DFT results

According to DFT (PBEsol), Ag3Pt4Cr (I4/mmm) has a computed band-gap energy of 0.0 eV. According to HSE06 hybrid DFT, OsK2O2F4 (C2/m) has a computed band-gap energy of 3.2 eV. At the LDA (VWN) level, r-BN (R3m) (at 3 GPa) shows a computed band-gap energy of 3.8 eV. Experimentally, BN (3-layer polytype, R3m) at ambient pressure has an optical gap of 5.95 eV (8 K, micro-photoluminescence). According to HSE06 hybrid DFT, AlBNP (C2/m) (lattice parameters set to GaBNP values) has a computed band-gap energy of 2.1 eV. At the HSE06 hybrid DFT level, Ag2GeSSe2 (Cmc21) ((001) biaxial strain, ε = +2.4%) shows a computed band-gap energy of 1.3 eV. According to rev-vdW-DF2, PdSBr (C2/m) ((001) biaxial strain, ε = -1.5%) has a computed band-gap energy of 0.6 eV. At the PBEsol+DMFT level, RuO2 (P42/mnm) (+6.75% [100]/[001] shear strain) shows a computed band-gap energy of 0.0 eV. Measurements on unstrained RuO2 (P42/mnm) find a band gap of 0 eV (a metal, no gap). At the DFT (PBEsol) level, CoRh2Ge (I4/mmm) (lattice parameters set to Rh2CoSn values) shows a computed band-gap energy of 0.0 eV. At the HSE06 hybrid DFT level, BeZnSi2P4 (C2) shows a computed band-gap energy of 2.0 eV. According to DD-r2SCANH, thiourea (CH4N2S) phase VI has a computed band-gap energy of 6.0 eV. According to DFT-LDA, w-AlN has a computed band-gap energy of 4.3 eV. Experimentally, it has a band gap of 6.2 eV (2H, 300 K). According to PBEsol+DMFT, CuNi (Pm-3m) (lattice parameters set to IrCu values) has a computed band-gap energy of 0.0 eV. At the HSE06 hybrid DFT level, Ag3SO4F (P-43m) ((001) biaxial strain, ε = -3.6%) shows a computed band-gap energy of 2.5 eV. According to MGGAC, rhombohedral S (R-3) ((0001) biaxial strain, ε = +0.75%) has a computed band-gap energy of 3.1 eV. When unstrained S (native sulfur, Fddd) is measured, the band gap is 2.6 eV (approximate). At the LAK level, GaB2As3 (P63mc) shows a computed band-gap energy of 0.4 eV. At the HSE06+D3 level, GaFeI6 (Cm) (at 2 GPa) shows a computed band-gap energy of 1.6 eV. At the DFT-LDA level, Ga7N3As4 (R3m) shows a computed band-gap energy of 0.0 eV. According to HSE03, TaNa3F8 (C2/c) has a computed band-gap energy of 6.8 eV. According to optPBE-vdW, Ni5Ge (Cmme) (without spin polarization) has a computed band-gap energy of 0.0 eV. At the rVV10 level, UO2H2 (R-3m) shows a computed band-gap energy of 2.0 eV. At the r2SCAN meta-GGA level, Zr2Ni3Cu3 (R32) shows a computed band-gap energy of 0.0 eV. At the LC-ωPBE level, SnGeTe2 (R-3m) shows a computed band-gap energy of 4.1 eV. According to r2SCAN meta-GGA, BaSrTiRuO6 (F-43m) (+1.5% uniaxial strain along [111]) has a computed band-gap energy of 0.0 eV. According to HSE06 hybrid DFT, Pd3Fe5Pt2 (P2/m) (lattice parameters set to Mn2Fe5Pd3 values) (remark: doubtful: the cell isn't fully relaxed) has a computed band-gap energy of 0.0 eV.